Compound  Space group  Theory  Remark  Result  experiment
V3MoO8  Immm  PET-OMat-S (machine-learned potential)  doubtful: it relaxed to a cell whose proportions differ from the given one's by over 8%  Voigt–Reuss–Hill shear modulus 109.0 GPa; Hill Young's modulus EH 280.0 GPa; polycrystalline Poisson's ratio ν (Hill average) 0.284; aggregate compressional wave velocity VP 8.606 km s⁻¹; transverse elastic wave velocity in the polycrystal 4.726 km s⁻¹; θD from elastic constants 712.2 K  -
Ti₃NbC₄  Pm3̄m  MACE-MPA-0 (machine-learned potential)  -  Voigt–Reuss–Hill shear modulus 202.2 GPa; Hill Young's modulus EH 490.2 GPa; mixing energy relative to TiC and NbC in the Fm3̄m structure -21.20 meV per atom; polycrystalline Poisson's ratio ν (Hill average) 0.212; aggregate compressional wave velocity VP 9.918 km s⁻¹; transverse elastic wave velocity in the polycrystal 5.994 km s⁻¹  Ti0.75Nb0.25C (alloy, Fm-3m): Young's modulus 497 GPa (nanoindentation)
MgZn₃O₄  Pm3̄m  r²SCAN  -  Voigt–Reuss–Hill shear modulus 88.51 GPa; Hill Young's modulus EH 229.2 GPa; mixing energy relative to MgO and ZnO in the Fm3̄m structure -3.519 meV per atom; polycrystalline Poisson's ratio ν (Hill average) 0.295; aggregate compressional wave velocity VP 7.042 km s⁻¹; transverse elastic wave velocity in the polycrystal 3.798 km s⁻¹  -
Al₅Ga₃C₂O₈  P1  MACE-MPA-0 (machine-learned potential)  -  Voigt–Reuss–Hill shear modulus 54.23 GPa; Hill Young's modulus EH 139.3 GPa; maximum zone-centre phonon frequency ω_max of the modelled cell 785.9 cm-1; mixing energy relative to Al₄CO₄ and Ga₄CO₄ in the Cmc21 structure 2.636 meV per atom; polycrystalline Poisson's ratio ν (Hill average) 0.284; aggregate compressional wave velocity VP 7.178 km s⁻¹  -